DFT results

With PBE0@PBE, we obtain for ordered Ge0.25Si0.75O2 (C2, no. 5) a theoretical largest energy gap near the Fermi level of 7.513 eV and a theoretical gap between the highest occupied and lowest unoccupied levels of 7.513 eV. With PBE0, we obtain for half-Heusler ZrCoBi a theoretical largest energy gap near the Fermi level of 1.916 eV and a theoretical gap between the highest occupied and lowest unoccupied levels of 1.916 eV. Calculations on ordered In0.5Al1.5O3 (R3, no. 146) with mBJ yield a theoretical largest energy gap near the Fermi level of 5.306 eV and a theoretical gap between the highest occupied and lowest unoccupied levels of 5.306 eV. Calculations on a boron substitutional on silicon in Si2GeO6 (C2, no. 5) (1 out of 8) with HSE06 yield a theoretical largest energy gap near the Fermi level of 4.982 eV, a theoretical gap between the highest occupied and lowest unoccupied levels of 1.033 eV, a total magnetization of the cell of 1 μ_B and a highest spin magnetic moment among all atomic sites of 0.256 μ_B. With PBEsol, we obtain for Zn4GeSiO8 (I-4) a theoretical largest energy gap near the Fermi level of 2.298 eV and a theoretical gap between the highest occupied and lowest unoccupied levels of 2.298 eV. Calculations on a neutral Se vacancy in Zn2SSe (R3m) (28-atom cell) with PBEsol yield a theoretical largest energy gap near the Fermi level of 2.090 eV and a theoretical gap between the highest occupied and lowest unoccupied levels of 2.090 eV. With PBEsol, we obtain for Cl substituting for O (site 2 of 4) in LaYTa2O8 (P2) (1 in 16) a theoretical largest energy gap near the Fermi level of 3.628 eV and a theoretical gap between the highest occupied and lowest unoccupied levels of 0.000 eV. With r2SCANh, we obtain for a cadmium substitutional on copper in Cu2GaAlO4 (P-3m1, no. 164) (doped at 1 in 8, biaxially strained by -3% in the (0001) plane) a theoretical largest energy gap near the Fermi level of 1.208 eV, a theoretical gap between the highest occupied and lowest unoccupied levels of 0.355 eV, a total magnetization of the cell of 0.994 μ_B and a highest spin magnetic moment among all atomic sites of 0.186 μ_B. Experimentally, undoped CuAl0.5Ga0.5O2 (alloy, R-3m) has a band gap of 2.84 eV (optical absorption). With HSE06, we obtain for a tungsten substitutional on tantalum (site 1 of 2) in LuScTa2O8 (P2, no. 3) (1 out of 4) a theoretical largest energy gap near the Fermi level of 3.240 eV, a theoretical gap between the highest occupied and lowest unoccupied levels of 1.615 eV, a total magnetization of the cell of 1 μ_B and a highest spin magnetic moment among all atomic sites of 0.756 μ_B. With optB86b-vdW, we obtain for Li3Sb (Fm-3m) a theoretical largest energy gap near the Fermi level of 0.782 eV and a theoretical gap between the highest occupied and lowest unoccupied levels of 0.782 eV. Experiment gives Li3Sb (Fm-3m) a band gap of 1.25 eV (β). Calculations on Se substituting for P in a sheet of PbPTe3 (1 in 6) with r2SCAN yield a theoretical largest energy gap near the Fermi level of 0.453 eV and a theoretical gap between the highest occupied and lowest unoccupied levels of 0.155 eV. With r2SCANh, we obtain for a niobium substitutional on tin in SnGeSiN4 (Cc, no. 9) (1 out of 4) (remark: doubtful: the moment doesn't fit the electron count, so bands are partly filled on this k-mesh) a theoretical largest energy gap near the Fermi level of 2.065 eV, a theoretical gap between the highest occupied and lowest unoccupied levels of 0.000 eV, a total magnetization of the cell of 0.750 μ_B and a highest spin magnetic moment among all atomic sites of 0.566 μ_B. Calculations on a phosphorus substitutional on sulfur (next to 2 Ag, 1 As and 1 Hg) in laffittite (AgHgAsS3) (16.7% P doping) with PBEsol yield a theoretical largest energy gap near the Fermi level of 0.538 eV and a theoretical gap between the highest occupied and lowest unoccupied levels of 0.000 eV. In experiments on undoped AgHgAsS3 (Cc), the band gap is 1.9 eV (powder). With PBE, we obtain for ordered Sc0.5In0.5N (P2/m, no. 10) a theoretical largest energy gap near the Fermi level of 1.459 eV and a theoretical gap between the highest occupied and lowest unoccupied levels of 1.459 eV. With r2SCAN, we obtain for Si substituting for Al in RuAl2 (Fddd) (6.25% Si) a theoretical largest energy gap near the Fermi level of 0.368 eV and a theoretical gap between the highest occupied and lowest unoccupied levels of 0.000 eV. In the lab, undoped RuAl2 (Fddd) shows a band gap of 0.3 eV (polycrystal, 95% dense, Arrhenius fit of resistivity above 500 K). With HSEsol, we obtain for an iron substitutional on manganese in K6MnO4 (P63mc, no. 186) (1 out of 4) a theoretical largest energy gap near the Fermi level of 0.748 eV, a theoretical gap between the highest occupied and lowest unoccupied levels of 0.253 eV, a total magnetization of the cell of 19 μ_B and a highest spin magnetic moment among all atomic sites of 3.884 μ_B. Calculations on MgMn2O4 (magnesium manganese(III) oxide) (Fddd, no. 70) with PBEsol yield a theoretical largest energy gap near the Fermi level of 0.858 eV and a theoretical gap between the highest occupied and lowest unoccupied levels of 0.858 eV. Calculations on a neutral vacant selenium site (site 3 of 7) in ordered WS0.25Se1.75 (Pm, no. 6) (24 atoms per supercell) with rev-vdW-DF2 yield a theoretical largest energy gap near the Fermi level of 0.383 eV and a theoretical gap between the highest occupied and lowest unoccupied levels of 0.383 eV. Calculations on Hf2GeSiO8 (I-4, no. 82) with PBEsol yield a theoretical largest energy gap near the Fermi level of 4.309 eV and a theoretical gap between the highest occupied and lowest unoccupied levels of 4.309 eV. Calculations on TaNbO5 (Pm, no. 6) with LAK yield a theoretical largest energy gap near the Fermi level of 2.303 eV and a theoretical gap between the highest occupied and lowest unoccupied levels of 2.303 eV. Calculations on ordered Ge1.5Si1.5N4 (Pm, no. 6) with HSE06 yield a theoretical largest energy gap near the Fermi level of 4.516 eV and a theoretical gap between the highest occupied and lowest unoccupied levels of 4.516 eV. Calculations on MgCdZnO3 (Cm, no. 8) with PBE yield a theoretical largest energy gap near the Fermi level of 0.907 eV and a theoretical gap between the highest occupied and lowest unoccupied levels of 0.907 eV. Calculations on a boron substitutional on carbon (site 1 of 4) in ordered Sn0.25Si0.75C (P3m1, no. 156) (ε_biaxial = -1.5%, strain plane (0001) in the ordered-cell basis, doping level 1/16) with PBEsol yield a theoretical largest energy gap near the Fermi level of 0.882 eV and a theoretical gap between the highest occupied and lowest unoccupied levels of 0.000 eV. Calculations on a neutral vacant carbon site (site 1 of 3) in moissanite-6H (carborundum) (48 atoms per supercell) with HSE06@PBE yield a theoretical largest energy gap near the Fermi level of 1.411 eV and a theoretical gap between the highest occupied and lowest unoccupied levels of 0.438 eV. Experiment gives undoped SiC (6H, P63mc) a band gap of 3.03 eV (300 K). Calculations on Hf3Ti3N4O6 (Amm2, no. 38) with r2SCAN yield a theoretical largest energy gap near the Fermi level of 2.262 eV and a theoretical gap between the highest occupied and lowest unoccupied levels of 2.262 eV. Calculations on a neutral Se-on-S antisite (site 2 of 3) in Cd5S3SeTe (Cm) (30-atom cell) with HSE06 yield a theoretical largest energy gap near the Fermi level of 0.700 eV and a theoretical gap between the highest occupied and lowest unoccupied levels of 0.700 eV. With PBE0, we obtain for Mg2CdZn3O6 (P3m1) a theoretical largest energy gap near the Fermi level of 2.540 eV and a theoretical gap between the highest occupied and lowest unoccupied levels of 2.540 eV. With HSE06@PBE, we obtain for a neutral vacant oxygen site (site 2 of 2) in ordered Sn0.5Si0.5O2 (C2221, no. 20) (24 atoms per supercell) a theoretical largest energy gap near the Fermi level of 4.572 eV and a theoretical gap between the highest occupied and lowest unoccupied levels of 4.572 eV. Calculations on a neutral vacant oxygen site (site 1 of 6) in α-Bi2SeO5 (32 atoms per supercell) with rVV10 yield a theoretical largest energy gap near the Fermi level of 1.306 eV and a theoretical gap between the highest occupied and lowest unoccupied levels of 1.306 eV. Calculations on a lanthanum substitutional on yttrium in A-type yttrium(III) oxide (P-3m1, no. 164) (1 out of 18) with PBE yield a theoretical largest energy gap near the Fermi level of 4.133 eV and a theoretical gap between the highest occupied and lowest unoccupied levels of 4.133 eV. As measured, undoped Y2O3 (Ia-3) has a band gap of 5.6 eV (approximate). With r2SCAN0, we obtain for a neutral vacant zinc site (site 1 of 4) in MgCdZn4O6 (P3m1, no. 156) (36 atoms per supercell) (remark: doubtful: the moment doesn't fit the electron count, so bands are partly filled on this k-mesh) a theoretical largest energy gap near the Fermi level of 1.105 eV, a theoretical gap between the highest occupied and lowest unoccupied levels of 0.000 eV, a total magnetization of the cell of 1 μ_B and a highest spin magnetic moment among all atomic sites of 0.374 μ_B. With HSE06@PBE, we obtain for N substituting for O (3-fold site) in high-temperature clinoenstatite (MgSiO3) (C2/c) (8.33% N) (remark: doubtful) a theoretical largest energy gap near the Fermi level of 2.975 eV. In experiments on undoped MgSiO3 (enstatite, Pbca), the band gap is 8.8 eV (300 K, normal-incidence specular reflectance).